First-principles data

Q: What does HSE06 give for a nanosheet of ScOI?
A: The IP is 6.35 eV.

Task: estimate the r2SCAN+rVV10 result for the (100) surface of orthorhombic ScTaO<sub>4</sub> (space group Pmn2<sub>1</sub>) (7.8 Å thick).
Answer: IP 7.71 eV

Q: What does LDA give for the (11-20) surface of rhombohedral ordered Mg<sub>0.2</sub>Cd<sub>0.6</sub>Zn<sub>0.2</sub>Te (space group R3m) (6.8 Å thick)?
A: The IP is 5.47 eV.

Task: estimate the MVS result for a nanosheet of monoclinic ordered In<sub>0.75</sub>Ga<sub>0.25</sub>Te<sub>0.5</sub>Se<sub>0.5</sub> (space group Pm) (1L) (remark: doubtful).
Answer: IP 6.19 eV

Task: estimate the LAK result for neutral Se on the Mo site (site 1 of 2) in a sheet of WMo<sub>2</sub>Se<sub>6</sub> (cell size N<sub>atoms</sub> = 27).
Answer: IP 4.86 eV

Q: What does HLE16 give for the (001) surface of monoclinic Ba<sub>2</sub>Ag<sub>2</sub>S<sub>2</sub>Se (space group C2/m) (5.9 Å thick)?
A: The IP is 5.42 eV.

Q: What does r²SCAN give for the (11-20) surface of ZnAlAsS (space group R3m) (7.8 Å film)?
A: The IP is 5.95 eV.

Task: estimate the HISS result for the (100) surface of orthorhombic Ga<sub>2</sub>AlN<sub>2</sub>P (space group Imm2) (5.1 Å thick).
Answer: IP 6.39 eV

Q: What does r²SCAN give for a nanosheet of monoclinic ordered MoSe<sub>0.5</sub>Te<sub>1.5</sub> (space group P2/m) (2 monolayers)?
A: The IP is 5.24 eV.

Task: estimate the r²SCAN result for the (11-20) surface of rhombohedral KMg<sub>2</sub>Cd<sub>2</sub>As<sub>3</sub> (space group R-3m) (4.4 Å thick).
Answer: IP 4.44 eV

Q: What does r²SCAN give for the (0001) surface of rhombohedral YBiO<sub>3</sub> (space group R-3) (9.8 Å thick)?
A: The IP is 6.41 eV.

Q: What does r2SCAN+D3(BJ)-ATM give for the (100) surface of monoclinic InGa<sub>3</sub>Al<sub>2</sub>P<sub>6</sub> (space group C2) (17.6 Å thick)?
A: The IP is 5.66 eV.

Q: What does LDA give for a nanosheet of ScSbSe<sub>3</sub>?
A: The IP is 5.66 eV.

Task: estimate the HSE06 result for the (100) surface of RbTl2F7 (space group Cmmm) (3.4 Å film).
Answer: IP 10.14 eV

Q: What does PBEsol give for a Sb-on-Se substitution in a sheet of ordered GaTe<sub>0.25</sub>Se<sub>0.25</sub>S<sub>0.5</sub> (site fraction 1/4) (remark: doubtful)?
A: The IP is 5.34 eV.

Q: What does r2SCAN+rVV10 give for the (001) surface of CoPSe (space group P213) (8.3 Å film)?
A: The IP is 5.20 eV.

Task: estimate the HSEsol result for the (100) surface of K2NiF4-type Ca<sub>2</sub>SiO<sub>4</sub> (space group I4/mmm) (8.9 Å thick).
Answer: IP 5.01 eV

Q: What does PBEsol give for the (001) surface of monoclinic Na<sub>2</sub>TiO<sub>3</sub> (space group C2/c) (10.0 Å thick)?
A: The IP is 5.06 eV.

Task: estimate the r2SCAN+rVV10 result for the (010) surface of monoclinic FeBi<sub>2</sub>HfO<sub>6</sub> (space group P2<sub>1</sub>/c) (6.0 Å thick).
Answer: IP 4.13 eV

Q: What does HSE06 give for the (10-11) surface of rhombohedral SrTiO<sub>3</sub> (space group R-3) (17.8 Å thick)?
A: The IP is 5.40 eV.
When SrTiO3 (cubic perovskite, Pm-3m) is measured, the ionisation energy is 7.5 eV ((001) face, photoelectron spectroscopy).

Q: What does LDA give for a nanosheet of hexagonal ZrSe<sub>2</sub> (space group P6<sub>3</sub>mc) (4 monolayers) (remark: doubtful)?
A: The IP is 5.65 eV.
Experimentally, ZrSe2 (P-3m1) has an ionisation energy of 6.12 eV (single crystal, (001) face, photoemission).

Q: What does r2SCAN+rVV10 give for a nanosheet of trigonal Hf<sub>3</sub>S<sub>2</sub>SeTe<sub>3</sub> (space group P31m) (2 monolayers)?
A: The IP is 4.89 eV.

Q: What does LDA give for a nanosheet of rhombohedral YHBrI (space group R3m) (1L) (remark: doubtful)?
A: The IP is 6.54 eV.

Q: What does r2SCAN+D3(BJ) give for a nanosheet of monoclinic ordered Hf<sub>0.4</sub>Zr<sub>0.6</sub>Se<sub>2</sub> (space group C2/m) (1L)?
A: The IP is 5.94 eV.

Task: estimate the r²SCAN result for the (010) surface of orthorhombic ordered Sc<sub>0.6</sub>Ga<sub>0.4</sub>N (space group Immm) (4.4 Å thick).
Answer: IP 4.18 eV

Q: What does HSE06 give for F substituting for Cl in a sheet of ZrSe2Cl2 (8.33% F)?
A: The IP is 6.43 eV.

Q: What does PBEsol give for the (001) surface of BeTl2GeTe4 (space group I-42m) (6.5 Å film)?
A: The IP is 4.61 eV.

Q: What does HSE06 give for the (100) surface of RaPo3 (space group P4/mbm) (4.1 Å film)?
A: The IP is 4.50 eV.

Task: estimate the r²SCAN result for the (100) surface of orthorhombic AlSiP<sub>3</sub> (space group Pnma) (11.7 Å thick) (remark: doubtful: the cells may differ in a second way, such as a distortion that only some of them made, so their differences needn't come from the stated change).
Answer: IP 5.34 eV

Q: What does r²SCAN give for a thin film exposing the (11-20) face of Ga<sub>4</sub>BP<sub>4</sub>Sb (~8 Å thick, indexed on the ordered crystal's axes)?
A: The IP is 4.99 eV.

Task: estimate the rVV10 result for a 2D sheet of Ca1 Cl4 Mn1 (space group P2/m) (number of layers: 2).
Answer: IP 6.58 eV

Q: What does PBEsol give for the (11-20) surface of rhombohedral MgCd<sub>2</sub>Sn<sub>2</sub>Se<sub>5</sub> (space group R3m) (8.1 Å thick)?
A: The IP is 4.94 eV.